{"formula": "rhombohedral Pt₄Ti", "sg": "R-3m", "xc": "EAM (force field)", "elastic constant C44 [GPa]": 41.87, "largest normal-mode wavenumber at the simulation cell's Brillouin-zone center [cm⁻¹]": 243.6, "Poisson's ratio (Voigt–Reuss–Hill average)": 0.396, "polycrystalline longitudinal elastic wave velocity vl [km/s]": 3.993, "polycrystalline transverse sound velocity [km/s]": 1.654, "Debye temperature from elastic wave velocities [K]": 223.9}
{"formula": "Fe2CoPdNi4", "sg": "P4/mmm", "case": "1 + 1 superlattice", "xc": "MACE-MPA-0 (machine-learned potential)", "elastic constant C44 [GPa]": 124.9, "Poisson's ratio (Voigt–Reuss–Hill average)": 0.299, "polycrystalline longitudinal elastic wave velocity vl [km/s]": 5.926, "polycrystalline transverse sound velocity [km/s]": 3.173, "Debye temperature from elastic wave velocities [K]": 462.8}
{"formula": "tetragonal AgGaS₂", "sg": "P-4m2", "xc": "optPBE-vdW", "elastic constant C44 [GPa]": 22.33, "Poisson's ratio (Voigt–Reuss–Hill average)": 0.354, "polycrystalline longitudinal elastic wave velocity vl [km/s]": 4.345, "polycrystalline transverse sound velocity [km/s]": 2.068, "Debye temperature from elastic wave velocities [K]": 245.9, "experimental value": "AgGaS2 (I-42d): Poisson's ratio 0.37, Debye temperature 255 K (T → 0 K)"}
{"formula": "tetragonal S₂Sn", "sg": "I-42d", "xc": "DFT-PBEsol", "elastic constant C44 [GPa]": 15.06, "Poisson's ratio (Voigt–Reuss–Hill average)": 0.254, "polycrystalline longitudinal elastic wave velocity vl [km/s]": 2.443, "polycrystalline transverse sound velocity [km/s]": 1.402, "Debye temperature from elastic wave velocities [K]": 153.6}
{"formula": "tetragonal CaS₂Y", "sg": "P4/mmm", "xc": "MACE-MPA-0 (machine-learned potential)", "elastic constant C44 [GPa]": 35.78, "largest normal-mode wavenumber at the simulation cell's Brillouin-zone center [cm⁻¹]": 257.7, "Poisson's ratio (Voigt–Reuss–Hill average)": 0.233, "polycrystalline longitudinal elastic wave velocity vl [km/s]": 6.151, "polycrystalline transverse sound velocity [km/s]": 3.631, "Debye temperature from elastic wave velocities [K]": 427.4}
{"formula": "tetragonal AlCr₄InMn₆", "sg": "P4/mmm", "case": "superlattice period 1 + 1", "xc": "MACE-MPA-0 (machine-learned potential)", "elastic constant C44 [GPa]": 104.7, "Poisson's ratio (Voigt–Reuss–Hill average)": 0.208, "polycrystalline longitudinal elastic wave velocity vl [km/s]": 5.654, "polycrystalline transverse sound velocity [km/s]": 3.434, "Debye temperature from elastic wave velocities [K]": 485.9}
{"formula": "tetragonal Ge₂TaV₂Zr", "sg": "P4mm", "xc": "PET-OMat-S (machine-learned potential)", "elastic constant C44 [GPa]": 94.80, "largest normal-mode wavenumber at the simulation cell's Brillouin-zone center [cm⁻¹]": 306.4, "Poisson's ratio (Voigt–Reuss–Hill average)": 0.358}
{"formula": "BaSrAu2P2", "sg": "I-4m2", "case": "1 + 1 superlattice", "xc": "SevenNet-l3i5 (machine-learned potential)", "elastic constant C44 [GPa]": 17.41, "largest normal-mode wavenumber at the simulation cell's Brillouin-zone center [cm⁻¹]": 250.1, "Poisson's ratio (Voigt–Reuss–Hill average)": 0.348, "polycrystalline longitudinal elastic wave velocity vl [km/s]": 3.183, "polycrystalline transverse sound velocity [km/s]": 1.535, "Debye temperature from elastic wave velocities [K]": 175.1}
{"formula": "tetragonal Hf₄Ni", "sg": "I4/mmm", "xc": "PET-OMat-S (machine-learned potential)", "elastic constant C44 [GPa]": 58.75, "largest normal-mode wavenumber at the simulation cell's Brillouin-zone center [cm⁻¹]": 141.0, "Poisson's ratio (Voigt–Reuss–Hill average)": 0.325, "polycrystalline longitudinal elastic wave velocity vl [km/s]": 3.524, "polycrystalline transverse sound velocity [km/s]": 1.795, "Debye temperature from elastic wave velocities [K]": 221.7}
{"formula": "rhombohedral CoCr₃Nb₂", "sg": "R-3m", "xc": "MACE-MPA-0 (machine-learned potential)", "elastic constant C44 [GPa]": 71.14, "Poisson's ratio (Voigt–Reuss–Hill average)": 0.332, "polycrystalline longitudinal elastic wave velocity vl [km/s]": 5.964, "polycrystalline transverse sound velocity [km/s]": 2.990, "Debye temperature from elastic wave velocities [K]": 417.5}
{"formula": "tetragonal AgBi₂Cu₂In", "sg": "P-4m2", "xc": "PET-OMat-S (machine-learned potential)", "elastic constant C44 [GPa]": 16.11, "largest normal-mode wavenumber at the simulation cell's Brillouin-zone center [cm⁻¹]": 138.2, "Poisson's ratio (Voigt–Reuss–Hill average)": 0.365, "polycrystalline longitudinal elastic wave velocity vl [km/s]": 2.975, "polycrystalline transverse sound velocity [km/s]": 1.372, "Debye temperature from elastic wave velocities [K]": 162.0}
{"formula": "trigonal AlBGa₂P₃Sb", "sg": "P3m1", "case": "superlattice period 1 + 1", "xc": "MACE-MPA-0 (machine-learned potential)", "elastic constant C44 [GPa]": 27.63, "largest normal-mode wavenumber at the simulation cell's Brillouin-zone center [cm⁻¹]": 437.1, "Poisson's ratio (Voigt–Reuss–Hill average)": 0.335, "empirically predicted hardness HV [GPa]": 4.242, "polycrystalline longitudinal elastic wave velocity vl [km/s]": 5.317, "polycrystalline transverse sound velocity [km/s]": 2.647}
{"formula": "tetragonal MoRh₂W", "sg": "P4/mmm", "xc": "PET-OMat-S (machine-learned potential)", "elastic constant C44 [GPa]": 176.7, "Poisson's ratio (Voigt–Reuss–Hill average)": 0.278, "polycrystalline longitudinal elastic wave velocity vl [km/s]": 5.809, "polycrystalline transverse sound velocity [km/s]": 3.222, "Debye temperature from elastic wave velocities [K]": 434.8}
{"formula": "hexagonal GaMgTi", "sg": "P6₃/mmc", "xc": "PET-MAD-S 1.6 (machine-learned potential)", "elastic constant C44 [GPa]": 63.15, "largest normal-mode wavenumber at the simulation cell's Brillouin-zone center [cm⁻¹]": 342.8, "Poisson's ratio (Voigt–Reuss–Hill average)": 0.233, "polycrystalline longitudinal elastic wave velocity vl [km/s]": 5.886, "polycrystalline transverse sound velocity [km/s]": 3.473, "Debye temperature from elastic wave velocities [K]": 444.8}
{"formula": "tetragonal CoCrFeRu", "sg": "I-4m2", "case": "superlattice period 1 + 1", "xc": "MACE-MPA-0 (machine-learned potential)", "elastic constant C44 [GPa]": 146.2, "largest normal-mode wavenumber at the simulation cell's Brillouin-zone center [cm⁻¹]": 242.7, "Poisson's ratio (Voigt–Reuss–Hill average)": 0.269, "polycrystalline longitudinal elastic wave velocity vl [km/s]": 6.123, "polycrystalline transverse sound velocity [km/s]": 3.445, "Debye temperature from elastic wave velocities [K]": 501.1}
{"formula": "tetragonal Si₂U", "sg": "I4₁/amd", "xc": "PET-OMat-S (machine-learned potential)", "elastic constant C44 [GPa]": 65.09, "Poisson's ratio (Voigt–Reuss–Hill average)": 0.313, "polycrystalline longitudinal elastic wave velocity vl [km/s]": 4.609, "polycrystalline transverse sound velocity [km/s]": 2.405, "Debye temperature from elastic wave velocities [K]": 306.4}
{"formula": "tetragonal CoMoNi₂", "sg": "P4/mmm", "xc": "PET-OMat-S (machine-learned potential)", "elastic constant C44 [GPa]": 122.0, "largest normal-mode wavenumber at the simulation cell's Brillouin-zone center [cm⁻¹]": 241.2, "Poisson's ratio (Voigt–Reuss–Hill average)": 0.320, "polycrystalline longitudinal elastic wave velocity vl [km/s]": 6.080, "polycrystalline transverse sound velocity [km/s]": 3.127, "Debye temperature from elastic wave velocities [K]": 458.5}
{"formula": "tetragonal In₂Rh", "sg": "P4/mmm", "xc": "SevenNet-0 (machine-learned potential)", "elastic constant C44 [GPa]": 11.95, "Poisson's ratio (Voigt–Reuss–Hill average)": 0.407, "polycrystalline longitudinal elastic wave velocity vl [km/s]": 3.680, "polycrystalline transverse sound velocity [km/s]": 1.459, "Debye temperature from elastic wave velocities [K]": 176.3}
{"formula": "Cd4S2SeTe", "sg": "I-4", "xc": "SevenNet-0 (machine-learned potential)", "elastic constant C44 [GPa]": 17.34, "largest normal-mode wavenumber at the simulation cell's Brillouin-zone center [cm⁻¹]": 232.1, "Poisson's ratio (Voigt–Reuss–Hill average)": 0.371, "polycrystalline longitudinal elastic wave velocity vl [km/s]": 3.369, "polycrystalline transverse sound velocity [km/s]": 1.526, "Debye temperature from elastic wave velocities [K]": 165.9}
{"formula": "rhombohedral BiRu₃SbTi₂", "sg": "R3m", "case": "superlattice period 1 + 1", "xc": "MACE-MPA-0 (machine-learned potential)", "elastic constant C44 [GPa]": 68.82, "largest normal-mode wavenumber at the simulation cell's Brillouin-zone center [cm⁻¹]": 252.2, "Poisson's ratio (Voigt–Reuss–Hill average)": 0.330, "polycrystalline longitudinal elastic wave velocity vl [km/s]": 5.439, "polycrystalline transverse sound velocity [km/s]": 2.739, "Debye temperature from elastic wave velocities [K]": 353.8}
{"formula": "trigonal Ag₂As₂CaSr", "sg": "P-3m1", "xc": "PET-OMAD-S (machine-learned potential)", "elastic constant C44 [GPa]": 27.56, "Poisson's ratio (Voigt–Reuss–Hill average)": 0.263, "polycrystalline longitudinal elastic wave velocity vl [km/s]": 4.010, "polycrystalline transverse sound velocity [km/s]": 2.273, "Debye temperature from elastic wave velocities [K]": 265.5}
{"formula": "rhombohedral AuBa₂Pt", "sg": "R3m", "xc": "PET-OMat-S (machine-learned potential)", "elastic constant C44 [GPa]": 3.39, "largest normal-mode wavenumber at the simulation cell's Brillouin-zone center [cm⁻¹]": 124.4, "Poisson's ratio (Voigt–Reuss–Hill average)": 0.285, "polycrystalline longitudinal elastic wave velocity vl [km/s]": 1.880, "polycrystalline transverse sound velocity [km/s]": 1.030, "Debye temperature from elastic wave velocities [K]": 99.15}
{"formula": "Cs2BiSbS4", "sg": "R3m", "case": "1 + 1 superlattice", "xc": "PET-OMAD-S (machine-learned potential)", "elastic constant C44 [GPa]": 20.17, "Poisson's ratio (Voigt–Reuss–Hill average)": 0.288, "polycrystalline longitudinal elastic wave velocity vl [km/s]": 3.501, "polycrystalline transverse sound velocity [km/s]": 1.911, "Debye temperature from elastic wave velocities [K]": 206.7}
{"formula": "MoIr2Ga", "sg": "P4/mmm", "xc": "PET-OMat-S (machine-learned potential)", "elastic constant C44 [GPa]": 118.1, "largest normal-mode wavenumber at the simulation cell's Brillouin-zone center [cm⁻¹]": 260.5, "Poisson's ratio (Voigt–Reuss–Hill average)": 0.293, "polycrystalline longitudinal elastic wave velocity vl [km/s]": 5.151, "polycrystalline transverse sound velocity [km/s]": 2.789, "Debye temperature from elastic wave velocities [K]": 378.8}
{"formula": "HfSb2", "sg": "P4/nmm", "xc": "DFT-PBEsol", "elastic constant C44 [GPa]": 28.17, "Poisson's ratio (Voigt–Reuss–Hill average)": 0.315, "polycrystalline longitudinal elastic wave velocity vl [km/s]": 3.895, "polycrystalline transverse sound velocity [km/s]": 2.026, "Debye temperature from elastic wave velocities [K]": 235.6}
{"formula": "rhombohedral BiCsTe₂", "sg": "R3m", "xc": "PET-OMat-S (machine-learned potential)", "elastic constant C44 [GPa]": 13.32, "largest normal-mode wavenumber at the simulation cell's Brillouin-zone center [cm⁻¹]": 120.4, "Poisson's ratio (Voigt–Reuss–Hill average)": 0.284, "polycrystalline longitudinal elastic wave velocity vl [km/s]": 2.607, "polycrystalline transverse sound velocity [km/s]": 1.433, "Debye temperature from elastic wave velocities [K]": 136.5}
{"formula": "trigonal Co₂LaSi₂Zr", "sg": "P-3m1", "xc": "MACE-MPA-0 (machine-learned potential)", "elastic constant C44 [GPa]": 52.53, "largest normal-mode wavenumber at the simulation cell's Brillouin-zone center [cm⁻¹]": 316.5, "Poisson's ratio (Voigt–Reuss–Hill average)": 0.282, "polycrystalline longitudinal elastic wave velocity vl [km/s]": 5.605, "polycrystalline transverse sound velocity [km/s]": 3.089, "Debye temperature from elastic wave velocities [K]": 391.1}
{"formula": "tetragonal Cu₂MoTi₃", "sg": "P4/mmm", "xc": "PET-OMat-S (machine-learned potential)", "elastic constant C44 [GPa]": 37.97, "Poisson's ratio (Voigt–Reuss–Hill average)": 0.368, "polycrystalline longitudinal elastic wave velocity vl [km/s]": 5.215, "polycrystalline transverse sound velocity [km/s]": 2.386, "Debye temperature from elastic wave velocities [K]": 324.4}
{"formula": "tetragonal AlCoGe", "sg": "P4/nmm", "xc": "PET-OMat-S (machine-learned potential)", "elastic constant C44 [GPa]": 55.11, "Poisson's ratio (Voigt–Reuss–Hill average)": 0.281, "polycrystalline longitudinal elastic wave velocity vl [km/s]": 5.742, "polycrystalline transverse sound velocity [km/s]": 3.166, "Debye temperature from elastic wave velocities [K]": 432.6}
{"formula": "rhombohedral AgInSe₂", "sg": "R-3m", "xc": "PET-OMat-S (machine-learned potential)", "elastic constant C44 [GPa]": 9.72, "Poisson's ratio (Voigt–Reuss–Hill average)": 0.373, "polycrystalline longitudinal elastic wave velocity vl [km/s]": 3.473, "polycrystalline transverse sound velocity [km/s]": 1.565, "Debye temperature from elastic wave velocities [K]": 184.7, "experimental value": "AgInSe2 (chalcopyrite, I-42d): Debye temperature 138 K (single crystal); AgInSe2 (tetragonal chalcopyrite, I-42d): longitudinal speed of sound 3.296 km/s (ceramic, ultrasonic resonance interference), transverse speed of sound 1.515 km/s (ceramic, ultrasonic resonance interference)"}
{"formula": "FePd2Cu", "sg": "P4/mmm", "xc": "MACE-MPA-0 (machine-learned potential)", "elastic constant C44 [GPa]": 90.68, "Poisson's ratio (Voigt–Reuss–Hill average)": 0.335, "polycrystalline longitudinal elastic wave velocity vl [km/s]": 4.897, "polycrystalline transverse sound velocity [km/s]": 2.440, "Debye temperature from elastic wave velocities [K]": 338.9}
{"formula": "Sr3CaAg2Sb2", "sg": "P-4m2", "xc": "MACE-MPA-0 (machine-learned potential)", "elastic constant C44 [GPa]": 13.97, "largest normal-mode wavenumber at the simulation cell's Brillouin-zone center [cm⁻¹]": 138.1, "Poisson's ratio (Voigt–Reuss–Hill average)": 0.272, "polycrystalline longitudinal elastic wave velocity vl [km/s]": 3.144, "polycrystalline transverse sound velocity [km/s]": 1.760, "Debye temperature from elastic wave velocities [K]": 186.2}